Computed values

Within DFT (r2SCAN), NaAgV2O4F4 in P2/c is found to have a ΔHf of -2.55 eV/atom.
Within r²SCAN, harmonic, Zn3InGaO6 in R3m is found to have a maximum phonon frequency (r2SCAN) of 673 cm⁻¹, an ω_min at cell-doubling q-points (r2SCAN, negative if imaginary) of 30 cm⁻¹, a first phonon band gap edge ratio from r2SCAN (upper/lower, 1 when there is no gap) of 1, an RMS displacement of In along one axis at 0 K (r2SCAN) of 0.033 Å, a mean vibration frequency of indium atoms with the r²SCAN meta-GGA of 175 cm⁻¹ and a ⟨F⟩_In (r²SCAN) of 268 N/m.
Within DFT (r2SCAN), Cu₃PtLa₂ in Imm2 is found to have a bulk modulus of 84 GPa.
CeCsSiSe₄ in P2₁2₁2₁ was studied in DFT (r2SCAN), where its mean atomic volume equals 32.2 Å^3/atom.
Within HSE06+D3, SnLiI₃ in Cmc2₁ is found to have a mean atomic volume of 34.2 Å^3/atom.
CsCl-type AlPt was studied in DFT (r2SCAN), where its total magnetic moment per atom equals 0.00 Bohr magnetons per atom.
Within DFT (r2SCAN), Na₆TeO₆ in R3̄ is found to have a lattice thermal conductivity along the a axis at 300 K from the Boltzmann transport equation with r2SCAN of 4.57 W m⁻¹ K⁻¹, a κL along b at 300 K (r2SCAN, phonon BTE) of 4.57 W m⁻¹ K⁻¹, a lattice thermal conductivity along the c axis at 300 K (BTE, r2SCAN) of 2.80 W m⁻¹ K⁻¹, a Λ at κ_cum/κL = 0.5 (r2SCAN phonon BTE, 300 K) of 16.5 nm, a r2SCAN-BTE orientationally averaged lattice thermal conductivity at 300 K in the isotopically pure limit of 3.99 W m⁻¹ K⁻¹ and a r2SCAN BTE 4ph share of heat-carrying phonon scattering at T = 300 K of 8.8 %.
Within DFT (r2SCAN), Lu₂CaO₄ in Cmcm is found to have an electronic contribution to the dielectric constant from r2SCAN of 3.94.
Ag2GeTeS2 in Imm2 was studied in hybrid DFT (HSE06), where its computed Eg equals 0.97 eV.
Hg₃GeO₄ in P1 was studied in r²SCANh, where its mean atomic volume equals 18.7 Å^3/atom.
Within DFT (r2SCAN), chalcopyrite AlCuS₂ in I4̄2d is found to have a lattice thermal conductivity along the c axis at 300 K (BTE, r2SCAN) of 6.90 W m⁻¹ K⁻¹.
RuCo₂ in Fd3̄m was studied in DFT (r2SCAN), where its maximum local moment m_max equals 2.10 μB, its volume magnetization μ0M equals 1.76 T, its magnitude of the spin polarisation P at the Fermi energy equals 41 % and its min(E_non-FM) − EFM equals 126 meV per magnetic atom.
Na2HgGeO4 in I-4 was studied in DFT (r2SCAN), where its mean atomic volume equals 14.8 Å^3/atom.
Ni₂MgO₃ in Immm was studied in DFT (r2SCAN), where its theoretical density equals 5.77 g cm⁻³, its formation energy with respect to competing phases equals 8 meV atom⁻¹ and its energy of cohesion equals 5.03 eV/atom.
hexagonal Li2O2 in P63/mmc was studied in r²SCAN, of the electrons alone, at long wavelengths, where its refractive index equals 1.696 and its double refraction equals 0.303.
Within r²SCAN, with independent particles, Tb in P63/mmc is found to have a k (film, λ = 365 nm) of 2.88 and an index of refraction of the film at 365 nm of 1.75.
Al₃Pt₄Pr₂ in Cmce was studied in DFT (r2SCAN), where its theoretical density equals 11.23 g cm⁻³, its formation energy with respect to competing phases equals 35 meV atom⁻¹ and its density of states at the Fermi energy equals 0.48 per eV per atom.
beta-GaS in P63/mmc was studied in r²SCAN+rVV10, where its lattice thermal conductivity along the a axis at 300 K from the Boltzmann transport equation with r2SCAN equals 40.45 W m⁻¹ K⁻¹, its κL along b at 300 K (r2SCAN, phonon BTE) equals 40.45 W m⁻¹ K⁻¹, its lattice thermal conductivity along the c axis at 300 K (BTE, r2SCAN) equals 3.06 W m⁻¹ K⁻¹, its Λ at κ_cum/κL = 0.5 (r2SCAN phonon BTE, 300 K) equals 143.4 nm, its r2SCAN-BTE orientationally averaged lattice thermal conductivity at 300 K in the isotopically pure limit equals 30.06 W m⁻¹ K⁻¹ and its r2SCAN BTE 4ph share of heat-carrying phonon scattering at T = 300 K equals 11.3 %. As measured, GaS (P63/mmc) has a thermal conductivity of 10 W/(m K) (single crystal, in the basal plane, 295 K, steady-state heat flow).
ordered Cd₀.₅Zn₀.₅Se in Pna2₁ was studied in r²SCAN+rVV10 with the gap of HSE06, with independent particles, where its k (film, λ = 248 nm) equals 1.32 and its index of refraction of the film at 248 nm equals 3.17.
Within r²SCAN, from the optical spectrum, CuZr4S8 in F-43m is found to have a Drude plasma frequency of 2.38 eV.
Within DFT (r2SCAN), CrFeTeO₆ in P4₂nm is found to have a total magnetic moment per atom of 0.22 Bohr magnetons per atom.
KNbSe3 in P21/c was studied in r²SCAN+rVV10, where its shear modulus equals 11 GPa and its elastic modulus equals 27 GPa.
W₂Zn₂SrBa₃O₁₂ in R3m was studied in hybrid DFT (HSE06), where its computed Eg equals 4.59 eV.
Pd5Ge in C2/m was studied in G₀W₀@r²SCAN, where its G0W0 quasiparticle lifetime of electrons 2 eV above the Fermi level equals 8.7 fs, its single-shot GW inelastic MFP of excited electrons at 2 eV equals 5.9 nm, its single-shot GW inelastic MFP of excited electrons at 5 eV equals 1.3 nm, its hot-hole lifetime at 2 eV (G0W0) equals 2.6 fs and its inelastic scattering length of holes at 2 eV in the G0W0 approximation equals 0.4 nm.